In experiments on NaO4Cl (Cmcm), a = 6.49 Å (oC24, on the paper's own axes) and the density is 2.52 g/cm³ (298 K). Calculations on anhydrite-type NaO4Cl with DFT (PBE) yield a lattice parameter a of 7.212 Å, a b lattice parameter of 6.584 Å, a D_calc of 2.377 g/cm3, an avg. NN distance rNN of 1.624 Å and a Na–neighbour distance averaged over the 8 closest atoms of 2.601 Å.

Calculations on the point defect Mg_i^0 in double perovskite Ba2MgWO6 (30-atom cell) with DFT (r2SCAN) (remark: doubtful) yield a net spin magnetization integrated over the cell of 2 Bohr magnetons and a max. atomic spin moment ms of 0.772 Bohr magnetons.

With DFT (LDA), we obtain for the (010) surface of RuNiSi2 (Pmn21) (10.9 Å film) a computed energy gap of 0.0 eV.

Calculations on Cs2PdCl6 (Fm-3m) with DFT (PBEsol) yield a highest zone-center phonon frequency of the computed cell of 338.0 cm-1.

Experiment gives GeSe (Pnma) an electron affinity of 4.27 eV (ionisation energy less the band gap). With DFT (LDA), we obtain for a sheet of alpha-GeSe (Pnma) (1 layer) an EA of 3.6 eV.

Calculations on LiPtF6 (R-3, #148) with rev-vdW-DF2 yield a density of states within about 0.4 eV of the Fermi energy of 0.598 states/eV per atom.

Calculations on the point defect V_O^0 (site 1 of 6) in MgZnO2 (P3m1, #156) (48-atom cell, from the pure elements) with r2SCAN+D3(BJ) (remark: doubtful: it includes the strain energy of another functional's geometry) yield a defect formation energy of 7.4 eV.

With PBE+D3(BJ), we obtain for a sheet of CuBr2 (C2/m) (3 layers) a cleavage energy Ecl of 0.3 J/m^2.